crystal, space group, case, method, remark, result, observed
wurtzite-stannite Cu2CdGeS4, Pmn21, -1% biaxial strain in the (010) plane, r²SCAN, -, volume per atom 19.6 Å^3/atom, unstrained Cu2CdGeS4 (Pmn21): volume = 19.85 Å³/atom (diffraction)
Ni5AgCu4Sb2, "Cm, No. 8", -, GGA-PBEsol, -, ΔEf -0.01 eV atom⁻¹, -
FeCoNi5, "Imm2, No. 44", -, SevenNet-0 (machine-learned potential), without LO-TO splitting, top zone-centre optical mode 276 1/cm, -
AgCu4CoSn2, "Pmm2, No. 25", +1% biaxial strain in the (010) plane, GGA-PBEsol, -, half-trace of the in-plane stress tensor (compression negative) 1.995 GPa, -
MnRu5Si4, P4/mmm, -, DFT-LDA, not the ground state, N(E) within ~0.2 eV of EF 0.418 states/eV per atom; highest spin magnetic moment among all atomic sites 3.092 μ_B, -
LaCoAl4, "Cmcm, No. 63", -, DFT-LDA, doubtful: it includes the strain energy of another functional's geometry, ΔEf -0.51 eV atom⁻¹, -
Ba2In2O5, Ima2, -, r²SCAN, -, cell parameter a 16.71 angstrom; unit cell dimension b 6.145 angstrom; length of lattice vector c 5.989 angstrom; volumetric mass density 6.311 g/cm3; mean NN distance 2.218 angstrom; d_min(O–first shell) 2.046 angstrom, "a = 16.754, b = 6.105, c = 5.973 Å (diffraction, on the paper's own axes)"
Hf2N2Se, "P-3m1, No. 164", -, HSE, -, volumetric mass density 10.45 g/cm3; mean NN distance 2.272 angstrom; cell parameter a 3.593 angstrom; length of lattice vector c 6.595 angstrom; shortest distance between hafnium and a neighbouring atom 2.117 angstrom, -
Cu3Al2GaSe6, "C2, No. 5", -, r²SCAN+D3(BJ), "doubtful: the cells may differ in a second way, such as a distortion that only some of them made, so their differences needn't come from the stated change", directionally averaged hole effective mass (harmonic mean) 0.518 mₑ, -
C6H8O4, P1, at 4 GPa, rVV10, doubtful, electron effective mass 2.42 mₑ, -
GaAl3As4, R3m, -, GFN1-xTB (tight binding), -, volume per atom 22.3 Å^3/atom, -
CoNi3Cu3, "I4mm, No. 107", -, MACE-MPA-0 (machine-learned potential), -, VRH shear modulus G 71.62 GPa; Hill-averaged Young's modulus 188.2 GPa; stiffness matrix element C11 296.8 GPa; stiffness matrix element C12 70.63 GPa; stiffness matrix element C13 138.1 GPa; stiffness matrix element C33 230.7 GPa, -
Ca6SnSiO2, "P4/mmm, No. 123", -, GGA-PBEsol, -, stiffness matrix element C44 53.04 GPa; ν_VRH 0.177; longitudinal acoustic velocity (polycrystalline average) 6.296 km s⁻¹; transverse elastic wave velocity in the polycrystal 3.943 km s⁻¹; Debye temperature from elastic constants 468.2 K, -
Cs2KMoCl6, "Fm-3m, No. 225", -, GGA-PBEsol, -, directionally averaged hole effective mass (harmonic mean) 2.903 mₑ; VRH shear modulus G 8.64 GPa; Hill-averaged Young's modulus 22.72 GPa; stiffness matrix element C11 48.83 GPa; stiffness matrix element C12 6.28 GPa; stiffness matrix element C44 4.23 GPa, -
SbSeBr, "P6_3mc, No. 186", on the lattice of SbSeCl, QSGW, -, computed smallest direct gap 1.623 eV, -
CoPdNi6, "P-6m2, No. 187", -, OFR2, -, computed electronic band gap 0.00 eV, -